Calculated properties

Calculations on Sc5Pb3 [P6_3/mcm, no. 193] with revPBE yield a mean atomic volume of 25.2 A^3/atom. In the lab, it shows a volume of 23.90 Å³/atom (diffraction).
With vdW-DF3-opt2, we obtain for tetragonal triuranium silicide a magnetization M of 0.00 μB/atom.
Calculations on EuB6 (europium hexaboride) [Pm-3m, no. 221] with revPBE yield an elastic stiffness coefficient c33 of 421 GPa, an elastic stiffness coefficient c44 of 61.9 GPa and an elastic stiffness coefficient c66 of 61.9 GPa. As measured, it has a C44 of 60 GPa (single crystal, 200 K, ultrasonic).
Calculations on rhombohedral perovskite praseodymium aluminate with vdW-DF-cx yield a mean atomic volume of 10.7 A^3/atom. Measurements on it find a volume of 10.78 Å³/atom (diffraction).
Calculations on KH3Se2O6 [Pbcn] (on the r2SCAN+rVV10 structure) with GLLB-SC yield a calculated E_g (direct) of 7.21 eV. As measured, it has an optical gap of 4.88 eV (single crystal, 293 K, optical absorption edge).
Calculations on tetragonal BiOBr [P4/nmm] (on the r2SCAN+rVV10 structure) with HSE yield a calculated electronic band gap of 3.06 eV. Experiment gives it a band gap of 2.8 eV.
With r2SCAN+rVV10, we obtain for KYbSiS4 [P2_1, no. 4] a cohesion energy of 4.41 eV atom⁻¹.
Calculations on CsCl-type cesium iodide [Pm-3m, no. 221] with rev-vdW-DF2 yield an elastic stiffness coefficient c33 of 25.5 GPa, an elastic stiffness coefficient c44 of 8.3 GPa and an elastic stiffness coefficient c66 of 8.3 GPa. As measured, it has a C44 of 6.29 GPa (CsCl type, single crystal, 298 K).